First-principles data

1. Zn2Si2PSb3 (space group C2): PBEsol0+SOC average volume per atom 24.4 Å³ per atom
2. ordered Ga0.5Al0.5As0.25Sb0.75 (space group P3m1), (11-20) in-plane biaxial strain of -1%: DFT (PBEsol) average volume per atom 27.0 Å³ per atom
3. ordered CoPSe0.25S0.75 (space group R3): r2SCAN meta-GGA average volume per atom 13.5 Å³ per atom
4. SrTiO3 (space group R-3), (10-10) in-plane biaxial strain of +3%: vdW-DF-cx average volume per atom 13.7 Å³ per atom; vs expt.: unstrained SrTiO3 (Pm-3m): volume = 11.91 Å³/atom (diffraction)
5. InNiCu2Sn8 (space group I4/mmm): r2SCAN+rVV10 average volume per atom 23.3 Å³ per atom
6. TaCo2Al (space group P4/mmm): PET-OMAD-S (machine-learned potential) average volume per atom 12.5 Å³ per atom
7. ordered ZnS0.8Te0.2 (space group R3m): r2SCAN+D3(BJ)-ATM average volume per atom 21.0 Å³ per atom
8. Ni2ZnGe (space group Fm-3m): SOGGA average volume per atom 11.6 Å³ per atom
9. Ca2ZnAl (space group Cmcm): PET-OMAD-S (machine-learned potential) average volume per atom 24.1 Å³ per atom
10. ordered Ga0.5Al0.5Te0.5S0.5 (space group P3m1), (0001) in-plane biaxial strain of -0.8%: r2SCAN+D3(BJ) average volume per atom 25.7 Å³ per atom
11. ordered Cd0.8Zn0.2Se0.2Te0.8 (space group I-4m2): HSE06 hybrid DFT average volume per atom 32.7 Å³ per atom
12. AuInSn (space group Pmn21): r2SCAN meta-GGA average volume per atom 24.7 Å³ per atom
13. VRuCuAu (space group Pmmm): PET-OMat-S (machine-learned potential) average volume per atom 14.1 Å³ per atom
14. ordered Sr1.75Ca0.25N (space group R3m): HSE06 hybrid DFT average volume per atom 29.1 Å³ per atom
15. SO2 (space group P2_12_12_1), under an applied pressure of 2 GPa: vdW-DF-C09 average volume per atom 13.8 Å³ per atom; vs expt.: SO2 (Aea2) at ambient pressure: volume = 18.45 Å³/atom (143 K, diffraction)
16. ordered LiHgP0.5Sb0.5 (space group R3m): r2SCAN meta-GGA average volume per atom 22.0 Å³ per atom